1. A15 SnZr3: GGA-PBE density of states within about 0.4 eV of the Fermi level 1.260 states/eV per atom
2. Bi2PbSn(11-20) (space group No. 156), thickness t = 5.1 Å: SevenNet-l3i5 (machine-learned potential) surface energy 0.1 J/m2
3. delafossite copper gallium oxide(11-20), thickness t = 8.9 Å: r2SCAN+D4 calculated smallest direct gap 1.003 eV [experiment: bulk CuGaO2 (Pna21): band gap = 1.47 eV (powder, diffuse reflectance absorption edge)]
4. rock-salt AlAs (space group Fm-3m): vdW-DF-cx density of states within about 0.4 eV of the Fermi level 0.382 states/eV per atom
5. AuCuSn2 (space group No. 146), Ag_Au (site 1 of 3), 1-in-6 replacement: GGA-PBEsol substitution energy 0.5 eV
6. AlFe2Mo (space group No. 139): r²SCAN density of states within about 0.4 eV of the Fermi level 0.567 states/eV per atom, largest spin moment on one atom 2.190 μB
7. S5Se3Sn4 (space group No. 6), V_Se^0 (site 2 of 3), 24-atom simulation cell, with respect to the elemental phases: r²SCAN (remark: doubtful: it includes the strain energy of another functional's geometry) formation energy 1.4 eV
8. SnGeSe4 (space group P2/m), Sb substituting for Se (next to 2 Ge and 1 Sn), 1 in 16: PET-OMAD-S (machine-learned potential) (remark: doubtful: it includes the strain energy of another functional's geometry) substitution energy 0.4 eV
9. BiSbSeTe2 (space group No. 160), isolated sheet, 3L: HSE06@PBE (remark: doubtful) ionization potential 5.0 eV
10. chalcopyrite CdSiAs2 (space group I-42d): GGA-PBE shear modulus (Hill average) 30.97 GPa, Young's modulus (Hill average) 79.07 GPa, elastic constant C11 91.76 GPa, elastic constant C12 42.66 GPa, elastic constant C13 46.14 GPa, elastic constant C33 77.92 GPa
11. Ga2PSb (space group No. 115): PBEsol0 calculated band gap 1.5 eV
12. B4P3N (space group P-43m): GGA-PBE Vickers hardness (empirical estimate) 27.52 GPa, longitudinal speed of sound in a polycrystal 11.86 km/s, transverse speed of sound in a polycrystal 7.726 km/s, elastic Debye temperature 1162 K
13. Cs2FH(11-20) (space group No. 166), thickness t = 6.6 Å: GGA-PBE calculated smallest direct gap 2.287 eV
14. GdPd2P2 (space group I4/mmm), (100) surface, 8.2 Å film: GGA-PBE largest spin moment on one atom 6.923 μB
15. SeTeW (space group No. 164), isolated sheet, 2L: HSE06@PBE calculated smallest direct gap 1.799 eV
16. Ga2SSe2 (space group No. 1): GGA-PBE formation energy -0.6 eV/atom
17. MgZn3O4 (space group Cm), (010) surface, 6.5 Å film: r²SCAN electron affinity 3.8 eV
18. CdSb (space group Pbca), (010) surface, 8.3 Å film: vdW-DF-cx surface energy 0.5 J/m2
19. olivine-type magnesium thioaluminate, Hg_Al (4-fold site), 1-in-8 replacement: GGA-PBEsol substitution energy 3.9 eV
20. RhCo (space group R-3m), (11-20) surface, 6.6 Å film: AM05 (remark: doubtful: it includes the strain energy of another functional's geometry) surface energy 2.8 J/m2
21. O3PdSr2 (space group No. 71): MACE-MPA-0 (machine-learned potential) volume 16 Å³/atom [experiment: volume = 15.05 Å³/atom (diffraction)]
22. AsTl(110) (space group No. 216), thickness t = 9.0 Å: r²SCAN ionization potential 4.9 eV
23. MnP-type nickel monosilicide: LDA (remark: doubtful: it includes the strain energy of another functional's geometry) formation energy -0.6 eV/atom [experiment: formation enthalpy = -86.3 kJ/mol, or -0.447 eV/atom]
24. barium disilicide(11-20) (space group No. 191), thickness t = 16.4 Å: GGA-PBE (remark: doubtful) density of states within about 0.2 eV of the Fermi level 0.406 states/eV per atom